Computed values

* CaYPd6 (P-6m2): rVV10 density of states within about 0.4 eV of the Fermi level 0.780 states/eV per atom
* Ni3AuInBi (P3m1): r²SCAN+rVV10 volume 15.3 Å³/atom
* K2Mg2Si2O7 (P-31m), neutral Si vacancy, 39-atom cell: optB86b-vdW net spin moment of the cell 4 μB, largest spin moment on one atom 0.755 μB
* HfTiNbN3 (P3m1): BLYP (remark: doubtful: it includes the strain energy of another functional's geometry) energy of formation -1.60 eV/atom
* Ta3Cu2AuZn6 (Cmmm): AM05 (remark: doubtful: it includes the strain energy of another functional's geometry) energy of mixing from TaCuZn2 and TaAuZn2 in the P4/mmm structure -0.623 meV/atom
* VB(0 0 1) slab (Pnma), 8.5 Å film: DFT (LDA) work function 4.58 eV
* TbAl2Ge2 (P-3m1): DFT (r2SCAN) volume 20.8 Å³/atom; vs experimental value: volume 20.72 Å³/atom (diffraction)
* CaBiS2Br(0 1 0) slab (C2/m), 4.0 Å film: HSE12 calculated smallest direct gap 3.772 eV
* Au8CdInSb6 (Immm): DFT (r2SCAN) energy of formation -0.06 eV/atom
* ordered In0.25Al0.375Ga0.375Te0.5S0.5 (Cm): GW (G₀W₀@r²SCAN) calculated band gap 0.82 eV
* Ta3MnRu2 (P4/mmm): DFT (PBEsol) volume 15.0 Å³/atom
* MgVO3(0 1 0) slab (Cmcm), 5.1 Å film: DFT (PBEsol) ionization energy 4.29 eV